[PBEsol, from the optical spectrum] Li5Ge4 (Amm2), wavelength: 633, thickness: 10: plasma energy of the free electrons = 7.50 eV
[r2SCAN, from the optical spectrum] Al15HoCa4 (R-3m, #166): plasma energy of the free electrons = 5.17 eV
[r2SCAN, from the optical spectrum] Ga4InMg2 (Imm2, #44): plasma energy of the free electrons = 4.71 eV
[r2SCAN+rVV10, from the optical spectrum] ZrN (P-3m1, #164): plasma energy of the free electrons = 4.39 eV; vs experimental value: ZrN (Fm-3m): plasma energy 8.07 eV (film, 295 K, Drude-Lorentz fit to published optical spectra)